Calculated properties

Formula & Space group & System & Theory & Remark & Result & observed \\
\hline
InPSSe3 & P1 & - & r²SCAN-L & - & volume 27.8 Å³/atom & - \\
Al3ScN4 & P3m1 & biaxial ε∥ = -3%, (0001) plane & GGA-PBEsol & - & volume 10.9 Å³/atom & - \\
In2MnCr3 & P4mm & - & GGA-PBEsol & doubtful & lowest optical phonon at the zone centre (negative if imaginary) 89.66 cm⁻¹ & - \\
Zn5Cd3S5Se3 & P3m1 & - & r²SCAN & - & calculated smallest direct gap 1.554 eV & - \\
Rb2ZrClI3Br2 & Cm & +1% uniaxial strain along [001] & GGA-PBEsol & - & lowest optical phonon at the zone centre (negative if imaginary) 18.00 cm⁻¹; mean electronic relative permittivity 3.942; long-wavelength refractive index (mean over directions) 1.985 & - \\
Al3B3P4As2 & P3m1 & - & GGA-PBEsol & - & elastic constant C44 51.20 GPa; Poisson's ratio (Hill average) 0.241; Vickers hardness (empirical estimate) 9.691 GPa; longitudinal speed of sound in a polycrystal 7.627 km/s; transverse speed of sound in a polycrystal 4.454 km/s; elastic Debye temperature 577.0 K & - \\
SnZr2Pb3O9 & P3m1 & - & SevenNet-0+D3(BJ) (machine-learned potential) & - & lowest optical phonon at the zone centre (negative if imaginary) -48.63 cm⁻¹ & - \\
Zn4SSe2Te & Pmm2 & - & MACE-MPA-0 (machine-learned potential) & - & lowest optical phonon at the zone centre (negative if imaginary) 45.14 cm⁻¹ & - \\
Ga2Pd2Lu & I4/mmm & using the LuPd2Si2 cell parameters & GGA-PBEsol & - & resistivity times mean free path, ρλ (along c) 11.95 10⁻¹⁶ Ω m² & - \\
HfTeH2 & I4mm & - & PBEsol on HSE06 bands + SOC & - & electron mobility at 300 K (along c) 460.7 cm²/(V s) & - \\
AlZn2Cu3 & Cmmm & - & GGA-PBEsol & - & volume 12.5 Å³/atom & - \\
In3B3As2Sb4 & P3m1 & - & GGA-PBEsol & without LO-TO splitting & highest zone-center phonon 654 cm-1 & - \\
Au3Rh & Pm-3m & - & LDA+SOC & doubtful: it includes the strain energy of another functional's geometry & energy of mixing from Au and Rh in the Fm-3m structure 143.4 meV/atom & - \\
RbAcTe2 & P63/mmc & - & r²SCAN+D4 & without LO-TO splitting & highest zone-center phonon 137 cm-1 & - \\
Al5Nb & P6_322 & - & GGA-PBEsol & - & lowest optical phonon at the zone centre (negative if imaginary) 123.9 cm⁻¹; resistivity from phonons at 300 K (in the basal plane) 79.29 μΩ cm; resistivity from phonons at 300 K (along c) 60.30 μΩ cm; electron-phonon coupling constant λ 0.921; electrons' mean free path at 300 K 3.080 nm & - \\
CuAuBa2 & R3m & - & PET-OMAD-S (machine-learned potential) & without LO-TO splitting & highest zone-center phonon 144 cm-1 & - \\
GaAgBa & P4/nmm & - & PET-OMat-S (machine-learned potential) & - & formation energy -0.31 eV/atom & - \\
defect chalcopyrite cadmium aluminum selenide & - & - & SOGGA & - & volume 24.9 Å³/atom & volume 25.20 Å³/atom (diffraction) \\
Hg4PbS5 & Imm2 & - & r²SCAN+rVV10 & doubtful: it includes the strain energy of another functional's geometry & formation energy -0.28 eV/atom & - \\
Hf2PdH2 & I4/mmm & - & SevenNet-0 (machine-learned potential) & - & formation energy -0.56 eV/atom & - \\
Te2Se & P6_3mc & - & DFT-LDA & - & lowest optical phonon at the zone centre (negative if imaginary) 26.98 cm⁻¹ & - \\
Cd2BeS2Se & Imm2 & - & r²SCAN & - & volume 22.4 Å³/atom & - \\
Mo3Cr & Immm & -1% biaxial strain in the (001) plane & GGA-PBEsol & without LO-TO splitting & highest zone-center phonon 283 cm-1 & - \\
Cd6S3SeTe2 & C2/m & - & PET-OMat-S (machine-learned potential) & without LO-TO splitting & highest zone-center phonon 203 cm-1 & - \\
tricobalt nitride & P6_322 & uniaxial strain ∥ [0001]: +0.75% & DFT-LDA & - & magnetic moment 0.57 μB/atom & - \\
In2CdAg3Pd3Pt3 & Cmm2 & - & r²SCAN & - & formation energy -0.32 eV/atom & - \\
SnNiGe & F-43m & - & RPA@r²SCAN & - & energy of mixing from NiSn2 and NiGe2 in the Fm-3m structure 21.96 meV/atom & - \\
Sr2Mg4BiSb3 & Amm2 & - & Hartree-Fock & - & highest zone-centre vibration of the computed cell 308.4 cm⁻¹ & - \\
AgScTe2 & P-42_1m & - & DD-r²SCANH & - & calculated band gap 0.96 eV & - \\
Sr2Ba2P2O & I4/mmm & - & r²SCAN & without LO-TO splitting & highest zone-center phonon 341 cm-1 & - \\
CoBr3 & C2/m & - & HSE & - & calculated smallest direct gap 2.623 eV & - \\
GaRhSr & P4/nmm & biaxial ε∥ = -0.75%, (001) plane & DFT-LDA & - & volume 22.1 Å³/atom & - \\